Compound  Symmetry  Case  Functional  Remark  Result  measured
FeSi-type RuSi  P213  at 6 GPa  DFT-PBE  without LO-TO splitting  ω_max(Γ) 446 cm⁻¹  -
tetragonal Re3W  P4/mmm, tetragonal  -  PW91  -  density of states N(E) averaged over approximately EF ± 0.2 eV 0.913 states/eV per atom  -
MgSnN2  R3m  -  revPBE+D3(BJ)  -  c44 42.12 GPa  -
monoclinic In3Ag3Li2  Cm, monoclinic  -1.5% biaxial strain in the (001) plane  PET-OMAD-S (machine-learned potential)  -  strain-induced change in total energy 3.072 meV/atom; ⟨σ∥⟩ (tension positive) -1.871 GPa  -
wurtzite SiGe  P63mc  +1.5% biaxial strain in the (0001) plane  DFT-PBE  -  calculated band gap Eg 0.2 eV  Si0.5Ge0.5 (alloy, amorphous): optical gap = 1.45 eV (film, hydrogenated a-Si,Ge:H, about 50 at.% Ge, glow discharge, Tauc plot)
Al3B5As8  Pm  -  DFT-PBE  -  density of states N(E) averaged over approximately EF ± 0.4 eV 0.212 states/eV per atom  -
monoclinic ScTi2LaO6  Cm, monoclinic  -  SevenNet-l3i5 (machine-learned potential)  -  E_form -3.0 eV atom⁻¹  -
hexagonal WP (tungsten monophosphide)  P-6m2, hexagonal  -  DFT-PBE  -  lattice constant a 3.247 Å; lattice parameter c 3.213 Å; theoretical density 12.16 g/cc; avg. NN distance rNN 2.469 Å; shortest W–neighbor distance in the first coordination shell 2.469 Å; longest W–neighbour distance in the first coordination sphere 2.469 Å  WP (MnP-type, Pnma): density = 12.3 g/cm³
Li2CdZnP2  R3m  -2% biaxial strain in the (0001) plane  PET-OMAD-S (machine-learned potential)  -  volume 16 Å³/atom  -
hexagonal LuYO3  P6_3/mmc, hexagonal  -2.4% uniaxial strain along [0001]  DFT-PBEsol  -  volume 14 Å³/atom  -
tetragonal strontium titanium oxide  I4/mcm, tetragonal  -  LDA (VWN)  -  calculated band gap Eg 1.8 eV  band gap = 3.2 eV (single crystal, 4.2 K, spectroscopic ellipsometry)
cubic Mg3NF3  Pm-3m, cubic  -  DFT-r2SCAN  -  calculated lowest direct band-gap energy E_dir 4.328 eV  -
rhombohedral BaSrTi2O6 (BST 50/50)  R3m, rhombohedral  -2% biaxial strain in the (0001) plane  PBEsol+SOC  -  volume 12 Å³/atom  -
hexagonal RuHfP  P-62m, hexagonal  -2% biaxial strain in the (11-20) plane  DFT-PBEsol  -  ε⊥ (normal to the (11-20) plane) 1.871 %  -
orthorhombic TiTa5C3N3  Imm2, orthorhombic  -  AM05  doubtful: it includes the strain energy of another functional's geometry  E_form -0.7 eV atom⁻¹  -
orthorhombic Pb2ZrTiO6 (lead zirconate titanate 50/50)  Pmm2, orthorhombic  +1.6% biaxial strain in the (001) plane  WC  doubtful  electron band mass 0.99 m0  -
CaBi2V2O9  Aea2  -  PBE+U  -  maximum spin magnetic moment on a single atom 0.000 Bohr magnetons  -
rhombohedral BiNbLi2O6  R3, rhombohedral  +4.5% biaxial strain in the (0001) plane  DFT-PBEsol  -  ε⊥ (normal to the (0001) plane) -1.220 %  -
tetragonal Cd2VGe  P4/mmm, tetragonal  -  SevenNet-l3i5 (machine-learned potential)  -  volume 18 Å³/atom  -
trigonal Si3CGe2  P3m1, trigonal  +3% biaxial strain in the (0001) plane  DFT-PBEsol  -  calculated band gap Eg 0.0 eV  -
cubic NiAs (nickel monoarsenide)  F-43m, cubic  -  DFT-PBE  -  volume 19 Å³/atom  NiAs (P63/mmc): volume = 14.07 Å³/atom (diffraction)
trigonal HfSi3C4  P3m1, trigonal  -  GFN1-xTB (tight binding)  doubtful: the cell is unstable against strain in DFT  bulk elastic modulus 162 GPa  -
romarchite (stannous oxide)  -  -  r2SCAN+rVV10  without LO-TO splitting  ω_max(Γ) 479 cm⁻¹  -
PbSi4C2Ge3  R3m  -  rev-vdW-DF2  -  theoretical density 5.311 g/cc; avg. NN distance rNN 2.168 Å; lattice constant a 3.307 Å; lattice parameter c 55.60 Å; average Pb-site bond length (first coordination sphere) 2.558 Å  -